Calculated properties

compound & space group & case & theory & remark & result & lab value \\
\hline
In$_3$Ga$_2$N$_4$As & R3m, no. 160 & +2.25% uniaxial strain along [0001] & PET-OMAD-S (machine-learned potential) & - & average volume per atom 16.1 Å3/atom & - \\
RbPBr$_6$ & C2/m, no. 12 & +3% biaxial strain in the (001) plane & MS1 & - & calculated band gap 1.06 eV & - \\
FeRuPt$_2$ & P4/mmm, no. 123 & - & PBEsol+SOC & - & magnetic moment 0.90 μB/atom & - \\
AgCuAl2 & I-4m2 & - & PET-OMat-S (machine-learned potential) & - & compression modulus 88 GPa & - \\
3R-molybdenum disulphide & R3m, no. 160 & +1.2% shear strain between [1-100] and [0001] & rVV10 & - & minimum optical phonon frequency ω$_{min}$ at the Γ point (imaginary modes negative) 269.0 cm-1 & - \\
MgVBr$_4$ & P2/m, no. 10 & - & evGW@r²SCAN & - & calculated band gap 4.77 eV & - \\
PtTa2S3Se3 & P3m1 & - & SCAN+rVV10 & - & calculated band gap 0.00 eV & - \\
LaAgSi & I41md & - & HSE06 & doubtful: it includes the strain energy of another functional's geometry & formation enthalpy -0.56 eV per atom & - \\
Cr$_2$Mn$_3$Al & P4/mmm, no. 123 & at 5 GPa & rSCAN & - & mean density of states in a window of roughly ±0.2 eV centred on E$_F$ 0.505 states/eV per atom & - \\
Zr2Ir & I4/mcm & - & r²SCAN+SOC & - & average volume per atom 20.4 Å3/atom & - \\
2H-zinc(II) selenide & - & - & HSE06 & doubtful: it includes the strain energy of another functional's geometry & formation enthalpy -0.86 eV per atom & ZnSe (F-43m): formation enthalpy -163 kJ/mol (298 K) \\
calcium fluoride (CaF$_2$) & Pnnm, no. 58 & - & PBEsol & without LO-TO splitting & highest Γ-point phonon frequency 428 cm-1 & CaF2 (fluorite, Fm-3m): highest zone-centre phonon 320 cm⁻¹ (Raman spectroscopy) \\
SrPdSb & Cmcm, no. 63 & - & optB88-vdW & - & average volume per atom 28.0 Å3/atom & - \\
In3PAs2 & Imm2 & - & PBEsol & without LO-TO splitting & highest Γ-point phonon frequency 306 cm-1 & - \\
orthorhombic tridymite (silicon dioxide) & C222$_1$, no. 20 & - & PET-OMAD-S+D3(BJ) (machine-learned potential) & - & average volume per atom 14.4 Å3/atom & volume 15.08 Å³/atom (diffraction) \\
TaMoIrPt & Pmmm, no. 47 & - & MS-PBEl & - & formation enthalpy -0.57 eV per atom & - \\
RuAl2 & Fddd & +1% biaxial strain in the (100) plane & HSEsol & - & average volume per atom 13.6 Å3/atom & - \\
NaSnBr3 & Cmc21 & +1.5% biaxial strain in the (010) plane & rVV10 & - & average volume per atom 32.6 Å3/atom & - \\
AgCNS & R3m, no. 160 & - & r2SCAN & - & static ε$_r$ 6.3 & - \\
In4P3Bi & P-43m & - & PET-OMat-S+D3(BJ) (machine-learned potential) & - & average volume per atom 28.5 Å3/atom & - \\
Zr$_2$Co & I4/mcm, no. 140 & - & r2SCAN & - & minimum optical phonon frequency ω$_{min}$ at the Γ point (imaginary modes negative) 87.14 cm-1 & - \\
TiFeCoSi & F-43m & - & PBEsol & - & formation enthalpy -0.74 eV per atom & - \\
TaPt$_2$ & Cmcm, no. 63 & +1.5% shear strain between [001] and [100] & HSE06 & - & calculated band gap 0.00 eV & - \\
WFeCoSi & F-43m, no. 216 & - & PBEsol & - & formation enthalpy -0.17 eV per atom & - \\